{"formula": "Sc3In2GaN6", "sg": "C2/m", "case": "(010) surface, 9.6 Å film", "xc": "hybrid DFT (HSE06)", "ionization energy [eV]": 4.57}
{"formula": "KLiZnS2", "sg": "I-4m2", "case": "(100) surface, 7.8 Å film", "xc": "PBE0@PBE", "ionization energy [eV]": 6.57}
{"formula": "BiSbS3", "sg": "Cm", "case": "freestanding sheet, 2 layers thick", "xc": "HSE06@PBE", "remark": "doubtful", "ionization energy [eV]": 6.15}
{"formula": "AlN (aluminum nitride)", "case": "(10-10) slab, film 8.1 angstroms in thickness", "xc": "HSE06@PBE", "ionization energy [eV]": 6.52, "experiment": "AlN (P63mc): ionisation energy 9.5 eV (air-exposed epitaxial film, unchanged after sputter and anneal, synchrotron ARUPS)"}
{"formula": "Li2TaNbO6", "sg": "Amm2", "case": "(010) surface, 13.3 Å film", "xc": "DFT-PBE", "ionization energy [eV]": 7.62}
{"formula": "GaAs (gallium arsenide)", "case": "(110) slab, film 8.1 angstroms in thickness", "xc": "HSE06@PBE", "ionization energy [eV]": 5.33, "experiment": "ionisation energy 5.56 eV ((110) face)"}
{"formula": "NaNO2", "sg": "Imm2", "case": "(010) surface, 5.4 Å film", "xc": "MS2", "ionization energy [eV]": 6.71}
{"formula": "ordered Sn0.25Si0.25Ge0.5", "sg": "I-42d", "case": "(110) slab, 8.2 Å thick hydrogen-passivated film", "xc": "DFT-PBEsol", "ionization energy [eV]": 4.53}
{"formula": "Ga3As2Sb", "sg": "Imm2", "case": "(010) surface, 6.3 Å film", "xc": "PBE+D3(BJ)", "ionization energy [eV]": 4.58}
{"formula": "Sn2AsBr", "sg": "Pmn21", "case": "sheet, 1 layer", "xc": "DFT-PBE", "ionization energy [eV]": 5.30}
{"formula": "NaBiF6 (sodium hexafluorobismuthate)", "sg": "Fm-3m", "case": "(001) slab, film 8.6 angstroms in thickness", "xc": "DFT-PBEsol", "ionization energy [eV]": 10.03}
{"formula": "AgAsO2", "sg": "C2", "case": "(001) slab, film 18.9 angstroms in thickness", "xc": "DFT (r2SCAN)", "ionization energy [eV]": 5.25}
{"formula": "γ-gallium selenide", "case": "freestanding sheet, 2 layers thick", "xc": "PBE0@PBE", "ionization energy [eV]": 6.21, "experiment": "GaSe (phase not stated): ionisation energy 5.4 eV"}
{"formula": "Sc2AlN3", "sg": "P-3m1", "case": "(10-10) surface, 8.0 Å film", "xc": "vdW-DF", "ionization energy [eV]": 3.75}
{"formula": "Al2Si2O7", "sg": "C2/c", "case": "(001) slab, film 4.4 angstroms in thickness", "xc": "DFT-PBEsol", "ionization energy [eV]": 6.31}
{"formula": "zinc-blende copper(I) chloride", "case": "(110) slab, film 11.2 angstroms in thickness", "xc": "hybrid DFT (HSE06)", "ionization energy [eV]": 6.57}
{"formula": "ordered Cs0.5Rb0.5O", "sg": "Imm2", "case": "(100) slab, film 8.4 angstroms in thickness", "xc": "DFT-PBEsol", "ionization energy [eV]": 1.92}
{"formula": "SrPbHf2O6", "sg": "I-42m", "case": "(100) slab, film 11.4 angstroms in thickness", "xc": "DFT-PBEsol", "ionization energy [eV]": 5.74}
{"formula": "SnO (tin monoxide)", "case": "freestanding sheet", "xc": "DFT-PBE", "ionization energy [eV]": 5.35}
{"formula": "SiCO4", "sg": "C222_1", "case": "(110) slab, film 4.4 angstroms in thickness", "xc": "PBE+D3(BJ)", "ionization energy [eV]": 8.25}
{"formula": "Cs2O (cesium oxide)", "sg": "R-3m", "case": "(11-20) slab, film 10.7 angstroms in thickness", "xc": "DFT (r2SCAN)", "ionization energy [eV]": 2.02}
{"formula": "Ga2AlAs2Sb", "sg": "Cm", "case": "(010) slab, film 6.3 angstroms in thickness", "xc": "PBEsol+D3", "ionization energy [eV]": 4.92}
{"formula": "2H-germanium", "case": "(11-20) slab, 8.0 Å thick hydrogen-passivated film", "xc": "DFT-PBEsol", "ionization energy [eV]": 4.64}
{"formula": "wurtzite silicon carbide", "case": "(11-20) slab, 7.7 Å thick hydrogen-passivated film", "xc": "DFT-PBEsol", "ionization energy [eV]": 5.15}